Computed values

According to DFT-HSE06, Sc3Cu3Sb4 [I-43d] has a computed smallest direct gap of 0.64 eV and a computed band gap in the presence of spin-orbit coupling of 0.45 eV.
At the r²SCAN+rVV10 level, NaTmTe2(10-17) [R-3m] shows a γ_surf of 0.49 J/m^2.
According to r²SCAN+rVV10, K4ZnAs2(0001) [R-3m] has a γ_surf of 0.22 J/m^2.
At the the study of adsorption in HSE06+D4 (starting from r²SCAN's structures) level, MgTi3N4(1 0 0) [Pm-3m] (remark: on one of two sides that nearly tie) shows an O* adsorption energy ΔE_ads (hybrid DFT, HSE06+D4) of -0.054 eV.
At the the study of a defect (r²SCAN, against HSE06's band edges) level, Cu on Si's site in Mg2GeSiN4 [Pmn21] shows a defect formation energy at mid-gap under the most favorable growth conditions of 4.62 eV.
According to DFT-r2SCAN, a neutral C vacancy in Tb2Mo2C3 [C2/m] (remark: 4f moments left out) has a change in total supercell magnetisation on introducing a vacancy of 0.00 μ_B.
According to DFT-HSE06, Ba5BiIr4O18 [P1] has a computed smallest direct gap of 1.82 eV.
At the DFT-r2SCAN level, Ba2FeGe2O7 [P-421m] shows a volume per atom of 16.5 Å³ per atom.
At the DFT-r2SCAN level, Pt6Si5(1 0 3) [P21/m] shows a γ_surf of 1.57 J/m^2.
According to r²SCAN, against HSE06's band edges, the H_i defect in gamma-tellurium(IV) oxide [P212121] has a donor transition level below the conduction band minimum of 1.03 eV, a deepest defect level measured from the nearest band edge of 1.03 eV, an acceptor charge transition level referenced to the VBM of 3.22 eV and a formation energy of H_i⁺ at the VBM relative to H2 gas of -1.69 eV.
According to r²SCAN+rVV10, the (11-1) surface of BaBr4 [P-1] has a γ_surf of 0.23 J/m^2.
At the r²SCAN+rVV10 level, inverse perovskite La3InO(1 1 0) shows a γ_surf of 1.29 J/m^2.
At the DFT-r2SCAN level, the He_i defect in Hf4S [P2/c] shows a ΔM_tot of the cell on adding one He atom of 0.00 μ_B.
At the DFT-r2SCAN level, ZrNi2Si3 [I4/mmm] shows an average energy of a set of vacancies of 1.96 eV.
According to DFT-HSE06, ErCrO3 [Pnma] (remark: 4f levels left out) has a computed E_gap of 4.44 eV. Measurements on ErCrO3 (Pnma) find an optical gap of 3.28 eV (from a Tauc plot for a direct gap, at an unstated temperature, by diffuse reflectance, on a powder).
According to DFT-r2SCAN, a dilute Ga solute in FeIr4 [I4/m] has an enthalpy of dissolution per Ga atom of -0.55 eV, a solution energy of Ga referenced to its chemical potential at saturation of 0.42 eV and a change in crystal volume on incorporating a single gallium impurity of 1.7 Å3.